When K2NiI6 (P4/mnc) is calculated with hybrid DFT (HSE06), the theoretical direct band gap is 0.64 eV.

When M-type lutetium orthotantalate is calculated with hybrid DFT (HSE06), the theoretical direct band gap is 5.84 eV.

We ran hybrid DFT (HSE06) on PdKRb (F-43m, No. 216) and found that its theoretical bandgap energy is 0.88 eV.

We ran DFT (r2SCAN) on B2 BeCo (NM calculation) and found that its volume per atom is 8.5 Å³ per atom. When BeCo (Pm-3m) is measured, the volume is 8.85 Å³/atom (diffraction).

We ran DFT-PBEsol on Al5Au3La2 (Ibam, No. 72) and found that its crystal density is 8.21 g/cm3 and its DOS(E_F) is 0.46 per eV per atom.

When LiAuCl2 (R-3m) is calculated with HSE06+D3, the magnetic moment per atom is 0.00 μB per atom.

We ran r2SCAN+rVV10 on Ba2Li2OTe2 (I4/mmm, No. 139) and found that its crystal density is 4.81 g/cm3, its decomposition energy (negative if stable) is 203 meV atom⁻¹ and its atomisation energy per atom is 4.09 eV atom⁻¹.

When CoKO2 (I-42d, No. 122) is calculated with hybrid DFT (HSE06), the largest atom-resolved magnetic moment is 2.84 Bohr magnetons, the μ_0M is 0.00 T and the E(lowest non-FM order) − E(FM) is -285 meV per magnetic atom.

We ran r2SCAN+rVV10 on CsNa2BP2 (R-3m) and found that its volume per atom is 28.0 Å³ per atom.

When Tc2Sr3O7 (I4/mmm, No. 139) is calculated with r2SCAN+rVV10, the crystal density is 5.98 g/cm3, the decomposition energy (negative if stable) is 0 meV atom⁻¹ and the atomisation energy per atom is 5.86 eV atom⁻¹.

We ran AFQMC on cohesion (with the RPA's size correction) on gamma-lithium beryllium silicate and found that its AFQMC atomization energy per atom is 5.70 eV atom⁻¹ and its proportion of the cohesion energy arising from correlation effects is 28 %.

When PbGaO4B (P21/m, No. 11) is calculated with hybrid DFT (HSE06), the theoretical bandgap energy is 3.05 eV.